WC gives MnB₄ (manganese tetraboride) (space group Immm, no. 71) a density of states within about 0.2 eV of the Fermi energy of 0.152 states/eV per atom, a spin polarisation near the Fermi level of -16.03 % and a maximum local spin moment of 0.547 Bohr magnetons.
PBEsol+SOC predicts that Al₃PtW₂ (space group R-3m, no. 166) has an E_form of -0.27 eV per atom.
SOGGA predicts that Ti3Pd13 (space group P-6m2) has a density of states within about 0.4 eV of the Fermi energy of 0.791 states/eV per atom.
SevenNet-l3i5 (machine-learned potential) predicts that Ga₃Mg₂Pd₂ (space group C2/m, no. 12) has a VRH shear modulus G of 15.84 GPa, an E_VRH of 44.62 GPa, a Poisson's ratio ν_H in the Hill approximation of 0.408, a polycrystalline P-wave velocity of 3.999 km/s, a polycrystalline shear wave velocity of 1.574 km/s and a Debye temperature Θ_D from the average sound velocity of 204.7 K.
r²SCAN+D3(BJ) gives orthorhombic silicon diselenide (space group Ibam, no. 72) (-3% isotropic strain within the (001) plane) an atomic volume of 26.4 Å^3/atom. Experiment gives unstrained SiSe2 (Ibam) a volume of 28.28 Å³/atom (diffraction).
WC predicts that NbTaZr (space group P3m1, no. 156) (-3.6% isotropic strain within the (0001) plane) has a R(589 nm) of 59.88 %, a n(589 nm) of 2.747, an imaginary part of the refractive index at 589 nm of 3.654, a n(193 nm) of 0.929 and an imaginary part of the refractive index at 193 nm of 2.734.
PET-OMat-S (machine-learned potential) predicts that Pt5NiGeSi2 (space group I-4m2) has a VRH shear modulus G of 52.07 GPa, an E_VRH of 142.3 GPa, an elastic constant C11 of 245.3 GPa, an elastic constant C12 of 174.8 GPa, an elastic constant C13 of 145.1 GPa and an elastic constant C33 of 197.5 GPa.
OFR2 predicts that YCuSi (space group P63/mmc) has an atomic volume of 18.3 Å^3/atom. In the lab, it shows a volume of 18.49 Å³/atom (diffraction).
DFT-r2SCAN gives SrS3 (space group Aea2) (+2.4% biaxial strain in the (001) plane, other dimensions held) (remark: doubtful: two programs disagree under PBEsol) an electron band mass of 0.82 m_e.
OFR2 predicts that C₃CsMnN₃ (space group Fm-3m, no. 225) (-2.25% uniaxial strain parallel to [111]) has a density of states within about 0.4 eV of the Fermi energy of 0.224 states/eV per atom, a spin polarisation near the Fermi level of -97.74 % and a maximum local spin moment of 1.470 Bohr magnetons.
TM gives CuCoSb2O7 (space group C2) (at 8 GPa) a total magnetic moment per atom of 0.35 Bohr magnetons per atom.
DFT-HSE06 gives Ag₃AlS₄ (space group Amm2, no. 38) (remark: doubtful: it includes the strain energy of another functional's geometry) an energy relative to the I-42m ordering of 7.832 meV/atom.
HSE06+D3 predicts that SF₆ (sulfur hexafluoride) (space group Im-3m, no. 229) (pressurized to 6 GPa) has a lowest optical phonon frequency at Γ (imaginary shown as negative) of -87.30 cm⁻¹.
DFT-PBEsol predicts that GeMg₆O₈ (space group Fm-3m, no. 225) has a bulk elastic modulus of 145 GPa.
PET-OMat-S (machine-learned potential) predicts that MnFe3 (space group Pmma) (+3% uniaxial strain along [100]) has a strain energy of 6.586 meV/atom and a σ (uniaxial, tension positive) of 6.264 GPa.
DFT-PBEsol predicts that Ga2SbBi (space group P-4m2) has a bulk elastic modulus of 46 GPa.